Calculated properties

Within HSE06, Ba2GeO4 (P21/m) is found to have an a of 5.937 Å, a unit-cell parameter b of 6.087 Å and a c lattice constant of 7.491 Å.

Pb substituting for In in Au2CuIn (I-4m2) (1 in 9) was studied in r²SCAN, where its a equals 4.050 Å, its c lattice constant equals 8.340 Å, its ⟨dNN⟩ (dopant site, 12-fold coordination) equals 2.965 Å and its ΔV_atom/V_atom equals 1.109 %.

Within PBEsol, a Cu_{Pd} center in ScPdNi₂ (P4/mmm) (1 out of 8) is found to have an a of 3.772 Å, a c lattice constant of 3.706 Å, a ⟨dNN⟩ (dopant site, 12-fold coordination) of 2.621 Å and a ΔV_atom/V_atom of -0.716 %.

Within r²SCAN, Zr substituting for Cu in Cu2Al3 (P-3m1) (1 in 18) is found to have an a of 4.154 Å, a c lattice constant of 5.069 Å, a ⟨dNN⟩ (dopant site, 11-fold coordination) of 2.773 Å and a ΔV_atom/V_atom of 3.384 %.

A Se_{Te} center (site 3 of 6) in MgCd₂Te₃ (P3m1) (1 out of 18) was studied in r²SCAN, where its a equals 4.601 Å, its c lattice constant equals 22.50 Å, its ⟨dNN⟩ (dopant site, 4-fold coordination) equals 2.687 Å and its ΔV_atom/V_atom equals -1.091 %.

Within r²SCAN, Nb2CrRuN2 (P4mm) is found to have an a of 3.027 Å and a c lattice constant of 7.540 Å.

AgTlI₂ (I4/mcm) was studied in r²SCAN, where its a equals 8.416 Å and its c lattice constant equals 7.769 Å. As measured, it has a = 8.35, c = 7.66 Å (300 K, X-ray diffraction).

Bi substituting for Ge (site 2 of 7) in Ge7SSe3Te3 (Cm) (1 in 28) was studied in r²SCAN, where its a equals 7.771 Å, its unit-cell parameter b equals 4.051 Å, its c lattice constant equals 23.13 Å, its ⟨dNN⟩ (dopant site, 6-fold coordination) equals 3.099 Å and its ΔV_atom/V_atom equals 1.256 %.

Within r²SCAN, an Ag_{Si} center in CsCl-type RuSi (Pm3̄m) (1 out of 16) is found to have an a of 2.926 Å, a ⟨dNN⟩ (dopant site, 8-fold coordination) of 2.644 Å and a ΔV_atom/V_atom of 1.318 %.

Within r²SCAN, Cd₃HgS₄ (P4̄3m) is found to have an a of 5.900 Å.

Within r²SCAN, a Te_{Cu} center in delafossite CuGaO₂ (14.3% Te-doped) is found to have an a of 2.973 Å, a c lattice constant of 17.64 Å, a ⟨dNN⟩ (dopant site, 2-fold coordination) of 2.114 Å and a ΔV_atom/V_atom of 2.526 %.

Cu substituting for Si in Ta2Si (I4/mcm) (1 in 8) was studied in r²SCAN, where its a equals 6.184 Å, its c lattice constant equals 5.019 Å, its ⟨dNN⟩ (dopant site, 10-fold coordination) equals 2.600 Å and its ΔV_atom/V_atom equals -0.084 %.